When Ba2MgZn3Al4 [P-4m2, tetragonal] is calculated with r²SCAN, the average volume per atom is 23.5 Å³/atom.

We ran r²SCAN on Ni4IrPt3 [C2/m, monoclinic] and found that its average volume per atom is 13.0 Å³/atom.

We ran r²SCAN+rVV10 on HfZrBiSb [P-3m1, trigonal] and found that its average volume per atom is 25.1 Å³/atom.

When CsLi6IrO6 [R-3m, rhombohedral] is calculated with r²SCAN, the average volume per atom is 10.3 Å³/atom.

We ran r²SCAN+rVV10 on KAcAu2As2 [P-3m1, trigonal] and found that its average volume per atom is 26.0 Å³/atom.

When Zn3AsI2Cl [Pm, monoclinic] is calculated with r²SCAN+rVV10, the average volume per atom is 28.2 Å³/atom.

We ran r²SCAN+rVV10 on Sr4PtI4 [C2/m, monoclinic] and found that its average volume per atom is 38.8 Å³/atom.

When Sr4CeTh3P8 [R-3m, rhombohedral] is calculated with r²SCAN+rVV10, the average volume per atom is 27.2 Å³/atom.

When CoH4C6O3 [P-1] is calculated with r²SCAN+rVV10, the average volume per atom is 11.4 Å³/atom. In experiments on CoH4C6O3 (P-1), the volume is 12.34 Å³/atom (150 K, diffraction).

When MnNi3Cu4 [C2/m, monoclinic] is calculated with r²SCAN, the average volume per atom is 11.3 Å³/atom.

When MnCr(PO4)2 [P1, triclinic] is calculated with r²SCAN+U, the average volume per atom is 11.6 Å³/atom.

When Sr2PtHfO6 [Fm-3m, cubic] is calculated with r²SCAN, the average volume per atom is 13.1 Å³/atom.

When SrCuAuSi2 [I-4m2, tetragonal] is calculated with r²SCAN, the average volume per atom is 18.6 Å³/atom.

We ran r²SCAN on Mg4Rh3Zn [I4/mmm, tetragonal] and found that its average volume per atom is 15.1 Å³/atom.

We ran r²SCAN+rVV10 on Ag3BrCl2 [Cc, monoclinic] and found that its average volume per atom is 22.9 Å³/atom.

We ran r²SCAN on LaSbO2Se [Cmcm, orthorhombic] and found that its average volume per atom is 18.4 Å³/atom.